Simulation summary

According to HSE, Cd-substituted wurtzite ZnO (41.7% cation-site substitution) (fully relaxed Zn$_{28}$Cd$_{20}$O$_{48}$ supercell, one special quasi-random structure) (remark: not checked against measurements) has a cell length a of 3.401 Å and a c-axis lattice parameter of 5.427 Å.
At the r2SCAN+rVV10 level, Pca2₁ Hf$_{0.5}$Zr$_{0.5}$O$_2$ ((001) film, +2% biaxial strain, one Hf$_{16}$Zr$_{16}$O$_{64}$ SQS) (remark: not checked against measurements) shows a cell length a of 5.355 Å, a unit-cell edge b of 5.141 Å and a c-axis lattice parameter of 5.006 Å.
At the r2SCAN+rVV10 level, CaTiO$_3$ in the perovskite structure with 1 Sc and 1 F substituting for Ti and O, respectively, per 8 f.u. (lowest-energy configuration found, zero stress, space group P1, pseudocubic axes with a ≤ b ≤ c) (remark: not checked against measurements) shows an a-axis length of 3.819 Å, a cell parameter along the b axis of 3.829 Å, a c-axis lattice constant of 3.845 Å, a volume per formula unit of 56.21 Å3, an average bond angle at anions shared by neighboring octahedra of 152.7 ° and a maximum lattice angle deviation from 90° of 1.2 °.
At the r²SCAN level, B3-type GaN with B at 20.8% cation-site occupancy (fully relaxed Ga$_{38}$B$_{10}$N$_{48}$ supercell, one special quasi-random structure) (remark: not checked against measurements) shows a cell length a of 4.323 Å.
According to r2SCAN+rVV10, SrHfO$_3$ (perovskite, 8 f.u.) with Mg-for-Hf substitution (×1) and O vacancy (×1) (lowest-energy configuration found, zero stress, space group P1, pseudocubic axes with a ≤ b ≤ c) (remark: not checked against measurements) has an a-axis length of 4.060 Å, a cell parameter along the b axis of 4.064 Å, a c-axis lattice constant of 4.071 Å, a volume per formula unit of 67.19 Å3, an average bond angle at anions shared by neighboring octahedra of 158.6 ° and a maximum lattice angle deviation from 90° of 0.1 °.
At the LDA level, Pca2₁ ZrO$_2$ with 6.25% Ta on cation sites and 3.12% N on anion sites (fully relaxed Zr$_{30}$Ta$_2$O$_{62}$N$_2$ supercell, one special quasi-random structure) (remark: not checked against measurements) shows a cell length a of 5.208 Å, a unit-cell edge b of 5.005 Å and a c-axis lattice parameter of 5.028 Å.
At the r²SCAN level, gamma-TiCu shows a cell length a of 3.099 Å and a c-axis lattice parameter of 5.872 Å. In the lab, it shows a = 3.12, c = 5.9 Å (γ, B11).
According to r²SCAN, layered hexagonal ZnO doped with 4.17 cat% Sr, held flat (fully relaxed Zn$_{46}$Sr$_2$O$_{48}$ supercell, one special quasi-random structure) (remark: not checked against measurements) has a cell length a of 3.446 Å and a c-axis lattice parameter of 4.523 Å.
At the GGA-PBEsol level, Al-substituted wurtzite Ga$_{0.75}$Sc$_{0.25}$N (50% cation-site substitution) (fully relaxed Al$_{24}$Sc$_{12}$Ga$_{12}$N$_{48}$ supercell, one special quasi-random structure) shows a cell length a of 3.239 Å and a c-axis lattice parameter of 5.064 Å.
At the r2SCAN+rVV10 level, Gd/F co-substituted rutile TiO$_2$ (1 Ti-site Gd and 1 O-site F per 8 f.u.) (stress-free P1 cell, most stable atomic arrangement found, axes from the ideal rutile unit cell (a ≤ b)) (remark: not checked against measurements) shows an a-axis length of 4.712 Å, a cell parameter along the b axis of 4.712 Å, a c-axis lattice constant of 3.027 Å, a volume per formula unit of 33.55 Å3 and a maximum lattice angle deviation from 90° of 3.5 °.
According to GGA-PBEsol, vacancy-compensated Sc-doped Pca2₁ Hf$_{0.75}$Zr$_{0.25}$O$_2$, Sc on 6.25% of cation sites and vacancies on 1.56% of O sites (fully relaxed Hf$_{23}$Zr$_7$Sc$_2$O$_{63}$ supercell, one special quasi-random structure) (remark: not checked against measurements) has a cell length a of 5.227 Å, a unit-cell edge b of 5.025 Å and a c-axis lattice parameter of 5.060 Å.
According to r2SCAN+rVV10, B3-type ZnO with cation-site occupancies of 25% Na and 25% Ga (fully relaxed Zn$_{24}$Na$_{12}$Ga$_{12}$O$_{48}$ supercell, one special quasi-random structure) (remark: not checked against measurements) has a cell length a of 4.621 Å.
At the GGA-PBEsol level, wurtzite AlN with In on 8.33% of the cation sites ((0001) film at +3% biaxial strain, one quasi-random Al44In4N48 cell) (remark: not checked against measurements) shows a cell length a of 3.241 Å and a c-axis lattice parameter of 4.947 Å.
According to LDA, vacancy-compensated La-doped Pca2₁ HfO$_2$, La on 12.5% of cation sites and vacancies on 3.12% of O sites (fully relaxed Hf$_{28}$La$_4$O$_{62}$ supercell, one special quasi-random structure) (remark: not checked against measurements) has a cell length a of 5.211 Å, a unit-cell edge b of 5.049 Å and a c-axis lattice parameter of 5.099 Å.
According to r²SCAN, Mg and Hf co-doped wurtzite Al$_{0.75}$Sc$_{0.25}$N (8.33% and 8.33% of cation sites, respectively) (fully relaxed Al$_{28}$Sc$_{12}$Hf$_4$Mg$_4$N$_{48}$ supercell, one special quasi-random structure) (remark: not checked against measurements) has a cell length a of 3.299 Å and a c-axis lattice parameter of 5.014 Å.
According to LDA, rock salt AlN whose anion sites are 12.5% O and whose cation sites are 4.17% vacant, the vacancies compensating the O (fully relaxed Al$_{46}$N$_{42}$O$_6$ supercell) (remark: not checked against measurements) has a cell length a of 4.002 Å.
According to r²SCAN, a random zinc-blende ZnSe0.75Te0.25 alloy has a unit cell parameter a of 5.779 Å, a mean Se-Zn bond length of 2.469 Å and a mean Te-Zn bond length of 2.610 Å.
According to r²SCAN, wurtzite Al0.75Sc0.25N with In on 8.33% of the cation sites (stress-free, one quasi-random Al32Sc12In4N48 cell) (remark: not checked against measurements) has a cell length a of 3.254 Å and a c-axis lattice parameter of 5.090 Å.
At the r2SCAN+rVV10 level, AlN in the flat-layer P6_3/mmc-type hexagonal structure (planarity imposed), with Zn on 12.5% and Zr on 12.5% of cation sites (fully relaxed Al$_{36}$Zn$_6$Zr$_6$N$_{48}$ supercell, one special quasi-random structure) (remark: not checked against measurements) shows a cell length a of 3.364 Å and a c-axis lattice parameter of 4.314 Å.
According to GGA-PBEsol, Sc-substituted wurtzite AlN (16.7% cation-site substitution) ((0001) film, +3% biaxial strain, one Al$_{40}$Sc$_8$N$_{48}$ SQS) (remark: not checked against measurements) has a cell length a of 3.283 Å and a c-axis lattice parameter of 4.834 Å.
At the r²SCAN level, Ca1 Sn1 Zn1 (P6$_3$mc, No. 186) shows a cell length a of 4.644 Å and a c-axis lattice parameter of 7.581 Å. Experiment gives Ca1 Sn1 Zn1 (P63mc) a = 4.621, c = 7.643 Å.
According to LDA, rock salt AlN with Cr on 16.7% of the cation sites (stress-free, one quasi-random Al40Cr8N48 cell) (remark: not checked against measurements; an electronic state is unsure) has a cell length a of 4.025 Å.
At the LDA level, AlN in the flat-layer P6_3/mmc-type hexagonal structure (planarity imposed), with Be on 12.5% and Si on 12.5% of cation sites (fully relaxed Al$_{36}$Be$_6$Si$_6$N$_{48}$ supercell, one special quasi-random structure) (remark: not checked against measurements) shows a cell length a of 3.212 Å and a c-axis lattice parameter of 4.111 Å.
According to r2SCAN+rVV10, oxygen-doped wurtzite Al$_{0.75}$Sc$_{0.25}$N (6.25% of the anion sites) with 2.08% compensating cation vacancies ((0001) film, -2% biaxial strain, one Al$_{35}$Sc$_{12}$N$_{45}$O$_3$ SQS) (remark: not checked against measurements) has a cell length a of 3.157 Å and a c-axis lattice parameter of 5.092 Å.
According to LDA, polar o-Hf$_{0.5}$Zr$_{0.5}$O$_2$ with 6.25% of the cations replaced by Si ((111) film, -1% biaxial strain, one Hf$_{15}$Zr$_{15}$Si$_2$O$_{64}$ SQS) (remark: not checked against measurements) has a cell length a of 5.215 Å, a unit-cell edge b of 4.945 Å and a c-axis lattice parameter of 4.968 Å.
At the r²SCAN level, layered hexagonal GaN doped with 8.33 cat% Gd, held flat (epitaxially strained to the (0001) plane of the wurtzite phase at +1% biaxial strain, single Ga$_{44}$Gd$_4$N$_{48}$ SQS) (remark: not checked against measurements) shows a cell length a of 3.275 Å and a c-axis lattice parameter of 5.081 Å.
According to LDA, layered hexagonal AlN doped with 16.7 cat% B, held flat (epitaxially strained to the (0001) plane of the wurtzite phase at 0% biaxial strain, single Al$_{40}$B$_8$N$_{48}$ SQS) (remark: not checked against measurements) has a cell length a of 3.002 Å and a c-axis lattice parameter of 4.700 Å.
At the r²SCAN level, Ca1 Cu4 In1 (F$\bar{4}$3m, No. 216) shows a cell length a of 7.186 Å.
According to GGA-PBEsol, SrTiO$_3$ (perovskite, 4 f.u.) with Nd-for-Sr substitution (×2) and Sr vacancy (×1) (lowest-energy configuration found, zero stress, space group Cm, pseudocubic axes with a ≤ b ≤ c) (remark: not checked against measurements) has an a-axis length of 3.813 Å, a cell parameter along the b axis of 3.863 Å, a c-axis lattice constant of 3.866 Å, a volume per formula unit of 56.94 Å3, an average bond angle at anions shared by neighboring octahedra of 161.6 ° and a maximum lattice angle deviation from 90° of 0.1 °.
At the r²SCAN level, wurtzite GaN with Zn on 16.7% of the cation sites and Si on 16.7% of the cation sites ((0001) film at -2% biaxial strain, one quasi-random Ga32Zn8Si8N48 cell) (remark: not checked against measurements) shows a cell length a of 3.092 Å and a c-axis lattice parameter of 5.190 Å.
At the GGA-PBEsol level, AlB2-type TiB2 (P6/mmm) shows a cell length a of 3.017 Å and a c-axis lattice parameter of 3.185 Å. As measured, it has a = 3.028, c = 3.228 Å.
At the LDA level, polar orthorhombic (Pca21) HfO2 with Ti on 18.8% of the cation sites (stress-free, one quasi-random Hf26Ti6O64 cell) (remark: not checked against measurements) shows a cell length a of 5.145 Å, a unit-cell edge b of 4.917 Å and a c-axis lattice parameter of 4.952 Å.